Calculated properties

[DFT (r2SCAN)] EuHf₆O₁₆W (P1, triclinic) (remark: the magnetic order is undecided): largest atomic moment = 6.39 μB, magnetisation = 0.28 T, lead of parallel spins over the best other order = 0.0 meV per magnetic atom
[DFT (r2SCAN)] Ca₆CoGaNi₁₅Si₃Y₄ (P1̄, triclinic) (remark: the magnetic order is undecided): largest atomic moment = 1.45 μB, magnetisation = 0.00 T, size of the spin polarisation at Fermi level = 0.00 %, lead of parallel spins over the best other order = -3 meV per magnetic atom
[DFT (r2SCAN)] Li15CrO8 (Cm): largest atomic moment = 3.48 μB, magnetisation = 0.00 T, lead of parallel spins over the best other order = -2 meV per magnetic atom
[DFT (r2SCAN)] CeOSi (Cmcm, orthorhombic): largest atomic moment = 0.48 μB, magnetisation = 0.00 T, size of the spin polarisation at Fermi level = 0.00 %, lead of parallel spins over the best other order = -9 meV per magnetic atom
[r2SCAN+U] Al₂CoO₄ spinel: largest atomic moment = 2.50 μB, magnetisation = 0.00 T, lead of parallel spins over the best other order = -11 meV per magnetic atom; vs experiment: ordered moment 2.4 μB (spinel, powder, for Co, 1.6 K, zero-field 59Co NMR with measured hyperfine coupling)
[DFT (r2SCAN)] Se₃₅SiZn₃₆ (P31m, trigonal): largest atomic moment = 0.34 μB, magnetisation = 0.00 T, lead of parallel spins over the best other order = -3 meV per magnetic atom
[DFT (r2SCAN)] Nb4CoGa (Pm): largest atomic moment = 1.60 μB, magnetisation = 0.00 T, size of the spin polarisation at Fermi level = 0.00 %
[DFT (PBEsol)] N₂UZr (R3̄m, rhombohedral): largest atomic moment = 0.80 μB, magnetisation = 0.00 T, size of the spin polarisation at Fermi level = 0.00 %, lead of parallel spins over the best other order = -7 meV per magnetic atom
[DFT (r2SCAN)] C₁₆CrNb₁₅ (Im3̄m, cubic): largest atomic moment = 2.24 μB, magnetisation = 0.00 T, size of the spin polarisation at Fermi level = 0.00 %, lead of parallel spins over the best other order = -17 meV per magnetic atom
[DFT (r2SCAN)] Fe2B (Fddd): largest atomic moment = 2.49 μB, magnetisation = 2.00 T, size of the spin polarisation at Fermi level = 53 %, lead of parallel spins over the best other order = 158 meV per magnetic atom; vs experiment: Fe2B (tetragonal CuAl2-type, I4/mcm): ordered moment 1.9 μB (for Fe); Fe2B (tetragonal, I4/mcm): saturation magnetisation 1.596 T (293 K)
[DFT (r2SCAN)] AuCo₃Ni₂Te₂ (P3m1, trigonal) (remark: the magnetic order is undecided): largest atomic moment = 2.13 μB, magnetisation = 0.60 T, size of the spin polarisation at Fermi level = 29 %, lead of parallel spins over the best other order = 0.0 meV per magnetic atom
[DFT (r2SCAN)] AlCMn₂ (P6₃/mmc, hexagonal): largest atomic moment = 2.34 μB, magnetisation = 0.00 T, size of the spin polarisation at Fermi level = 0.00 %, lead of parallel spins over the best other order = -31 meV per magnetic atom
[r2SCAN+U] AlLiMg₄O₁₀V₄ (C2/m, monoclinic): largest atomic moment = 2.17 μB, magnetisation = 0.00 T, lead of parallel spins over the best other order = -219 meV per magnetic atom
[DFT (r2SCAN)] LaY10Ta4TcO28 (P2): largest atomic moment = 2.47 μB, magnetisation = 0.00 T, lead of parallel spins over the best other order = -7.3 meV per magnetic atom
[DFT (r2SCAN)] Co₁₉Ir₅ (P3̄m1, trigonal): largest atomic moment = 2.14 μB, magnetisation = 1.74 T, size of the spin polarisation at Fermi level = 61 %, lead of parallel spins over the best other order = 55 meV per magnetic atom
[DFT (r2SCAN)] Ti2W3N6 (P63/mcm): largest atomic moment = 0.53 μB, magnetisation = 0.00 T, size of the spin polarisation at Fermi level = 0.00 %, lead of parallel spins over the best other order = -10 meV per magnetic atom
[DFT (r2SCAN)] FeO₆TiY₂ (P2₁/c, monoclinic): largest atomic moment = 3.37 μB, magnetisation = 0.00 T, lead of parallel spins over the best other order = -7 meV per magnetic atom
[hybrid DFT (HSE06)] AlO₈V₂Yb (C2/m, monoclinic) (remark: the magnetic order is undecided): largest atomic moment = 0.98 μB, magnetisation = 0.00 T, lead of parallel spins over the best other order = 0.0 meV per magnetic atom
[DFT (r2SCAN)] Co₂CrPt₄ (C2/m, monoclinic): largest atomic moment = 3.06 μB, magnetisation = 0.22 T, size of the spin polarisation at Fermi level = 54 %, lead of parallel spins over the best other order = -67 meV per magnetic atom
[DFT (r2SCAN)] Bi₁₁Cu₁₂GdMgS₃₆Sr₁₁ (Pm, monoclinic) (remark: the magnetic order is undecided): largest atomic moment = 6.99 μB, magnetisation = 0.05 T, lead of parallel spins over the best other order = 0.0 meV per magnetic atom
[DFT (r2SCAN)] C₈Sc₃Zr₆ (R3, rhombohedral): largest atomic moment = 0.03 μB, magnetisation = 0.04 T, size of the spin polarisation at Fermi level = 50 %
[DFT (r2SCAN)] Ca₃CuNi₄O₁₅Sr₃ (P1, triclinic) (remark: the magnetic order is undecided): largest atomic moment = 0.82 μB, magnetisation = 0.04 T, lead of parallel spins over the best other order = 0.0 meV per magnetic atom
[DFT (r2SCAN)] Cu₆NaO₈ (Fm3̄m, cubic): largest atomic moment = 0.32 μB, magnetisation = 0.19 T, size of the spin polarisation at Fermi level = 68 %, lead of parallel spins over the best other order = 5.3 meV per magnetic atom
[r2SCAN+U] orthorhombic CaFeO₃: largest atomic moment = 3.48 μB, magnetisation = 0.87 T, size of the spin polarisation at Fermi level = 100 %, lead of parallel spins over the best other order = 15 meV per magnetic atom; vs experiment: ordered moment 3.5 μB (for Fe, the larger of two Fe moments, in a spiral model, at 15 K, by neutron diffraction, on a powder)